Q: What does PBE+D4 give for the (010) facet of InAl$_{2}$PAs$_{2}$ [Cm] (d$_{slab}$ = 8.1 Å)?
A: The calculated band gap is 1.27 eV.

In experiments on the (111) surface of Au (Fm-3m), the work function is 5.3 eV (single crystal, (111) face).
Task: estimate the r²SCAN+D3(BJ) result for the (111) facet of face-centered cubic Au (d$_{slab}$ = 7.1 Å) (remark: doubtful).
Answer: E$_{vac}$ − E$_{F}$ 5.27 eV

In experiments on InSb (F-43m), the band gap is 0.17 eV (sphalerite, 300 K, direct).
Task: estimate the HSE06 result for InSb-I.
Answer: calculated band gap 0.00 eV

Q: What does rVV10 give for Ti$_{2}$CTe$_{2}$ [I4/mmm]?
A: The density of states within about 0.4 eV of the Fermi energy is 0.772 states/eV per atom.

Q: What does rSCAN give for the neutral Ga vacancy (V$_{\mathrm{Ga}}$) (site 2 of 6) in Ga$_{6}$AlAs$_{7}$ [Cm] (42 atoms per supercell, pure elements as reference) (remark: doubtful: it includes the strain energy of another functional's geometry)?
A: The defect formation energy is 3.76 eV.

Experimentally, HfC (Fm-3m) has a work function of 4.63 eV.
Task: estimate the WC result for the (110) facet of B1 HfC (d$_{slab}$ = 9.9 Å).
Answer: E$_{vac}$ − E$_{F}$ 3.56 eV

Task: estimate the r²SCAN result for ZrSiGeO$_{6}$ [P2] (remark: doubtful: it includes the strain energy of another functional's geometry).
Answer: enthalpy of mixing ΔH$_{mix}$ from the C222 end members ZrSi$_{2}$O$_{6}$ and ZrGe$_{2}$O$_{6}$ 4.456 meV/atom

Task: estimate the PET-OMAD-S+D3(BJ) (machine-learned potential) result for InAl$_{2}$P$_{3}$ [Imm2].
Answer: average volume per atom 21.4 Å³/atom

Task: estimate the revTPSS result for As substituting for S in CdS [I-4m2] (under -0.5% of biaxial strain in the (001) plane, 1 in 16) (remark: doubtful: it includes the strain energy of another functional's geometry).
Answer: substitution energy 2.38 eV

Task: estimate the PBE result for TaVP$_{2}$ [Imm2].
Answer: lowest Γ-point phonon frequency excluding acoustic modes (imaginary reported as negative) 174.0 1/cm

Task: estimate the AM05 result for the (11-20) surface of NbMoN2 [P-6m2] (4.4 Å film) (remark: doubtful: it includes the strain energy of another functional's geometry).
Answer: surface formation energy 2.21 J m-2

Q: What does PBEsol give for In$_{2}$AlPSb$_{2}$ [Cm]?
A: The average volume per atom is 29.2 Å³/atom.

Task: estimate the vdW-DF-cx result for the (110) facet of FePtNi$_{2}$ [Pmmm] (d$_{slab}$ = 8.3 Å).
Answer: magnetization M 1.12 μ_B/atom

Task: estimate the PBEsol result for the (010) facet of SrSiN$_{2}$ [P2$_{1}$/c] (d$_{slab}$ = 3.6 Å).
Answer: VBM depth below vacuum 3.26 eV

As measured, KBiS2 (R-3m) has a band gap of 1.55 eV (powder, diffuse reflectance).
Q: What does AM05 give for beta-KBiS$_{2}$?
A: The calculated largest spacing between adjacent energy levels near the Fermi level is 1.433 eV and the calculated occupied-unoccupied gap is 1.433 eV.

Experiment gives bulk SiO2 (P42/mnm) an optical gap of 8.75 eV (single crystal, 290 K, optical absorption threshold).
Task: estimate the PBE result for the (100) facet of rutile-type SiO$_{2}$ (d$_{slab}$ = 14.8 Å).
Answer: calculated band gap 4.55 eV

Q: What does HSE06 give for ordered AlTe$_{0.5}$Se$_{0.5}$ [R3m]?
A: The calculated lowest direct bandgap is 2.153 eV.

Q: What does LDA give for the (101) surface of CuO [P42/mmc] (7.6 Å film) (remark: doubtful: it includes the strain energy of another functional's geometry)?
A: The surface formation energy is 0.95 J m-2.

Q: What does PBE+D3 give for a two-dimensional (2D) nanosheet of ordered AlSe$_{0.5}$S$_{0.5}$ [R3m] (1-layer) (remark: doubtful: it includes the strain energy of another functional's geometry)?
A: The enthalpy of formation is -0.79 eV/atom.

Task: estimate the LDA result for a two-dimensional (2D) nanosheet of BiSc$_{3}$Se$_{2}$TeS$_{3}$.
Answer: calculated band gap 0.90 eV

Q: What does PBE give for S substituting for N (S$_{\mathrm{N}}$) (site 1 of 3) in ordered Ta$_{0.2}$Nb$_{0.8}$N [P-6m2] (1 of 20 replaced)?
A: The density of states within about 0.4 eV of the Fermi energy is 0.116 states/eV per atom.

Q: What does rev-vdW-DF2 give for SeS [P4/mmm] (remark: doubtful: the cell and its end members may not have kept one structure)?
A: The enthalpy of mixing ΔH$_{mix}$ with respect to pure Pm-3m selenium and Pm-3m sulfur is 8.658 meV/atom.

Task: estimate the r²SCAN+D4 result for the neutral Al vacancy (V$_{\mathrm{Al}}$) (site 3 of 6) in GaAl$_{6}$P$_{5}$As$_{2}$ [R3m] (42 atoms per supercell) (remark: doubtful: the moment doesn't fit the electron count, so bands are partly filled on this k-mesh).
Answer: total spin moment m$_{s}$ of the cell 2.898 μB and highest spin moment of any atom 0.333 μB

Experiment gives Ga2O3 (C2/m) a formation enthalpy of -1089 kJ/mol (298.15 K).
Task: estimate the PBE result for Ga$_{2}$O$_{3}$ [R-3] (remark: doubtful: it includes the strain energy of another functional's geometry).
Answer: enthalpy of formation -1.71 eV/atom

Q: What does PET-OMat-S (machine-learned potential) give for the (010) facet of ordered Hf$_{0.5}$Ti$_{0.5}$Ge [Amm2] (d$_{slab}$ = 3.8 Å)?
A: The surface formation energy is 1.58 J m-2.

Task: estimate the vdW-DF-cx result for O substituting for F (O$_{\mathrm{F}}$) in RhF$_{3}$ [R-3c] (4.17% O doping).
Answer: total spin moment m$_{s}$ of the cell 1 μB and highest spin moment of any atom 0.431 μB

Task: estimate the PET-OMat-S (machine-learned potential) result for the (11-20) surface of ScAlN2 [R-3m] (9.1 Å film).
Answer: surface formation energy 2.46 J m-2

Q: What does vdW-DF-cx give for Pb$_{2}$Si$_{2}$GeC$_{3}$ [Fmm2]?
A: The density of states within about 0.4 eV of the Fermi energy is 0.287 states/eV per atom.

Q: What does HSE06@PBE give for the (11-20) facet of ordered Mg$_{0.5}$Cd$_{0.5}$Se [P3m1] (d$_{slab}$ = 8.6 Å)?
A: The calculated lowest direct bandgap is 2.836 eV.

Task: estimate the MACE-MPA-0 (machine-learned potential) result for the (001) facet of LiNiO$_{2}$ [I4$_{1}$/amd] (d$_{slab}$ = 4.2 Å).
Answer: surface formation energy 1.23 J m-2

Task: estimate the rVV10 result for N substituting for C in tetragonal LaC2 [I4/mmm] (1 in 16) (remark: doubtful: it includes the strain energy of another functional's geometry).
Answer: substitution energy -1.33 eV

Q: What does PET-OMAD-S (machine-learned potential) give for the (100) facet of SrCu$_{2}$Sb$_{2}$ [P4/nmm] (d$_{slab}$ = 9.0 Å)?
A: The surface formation energy is 0.63 J m-2.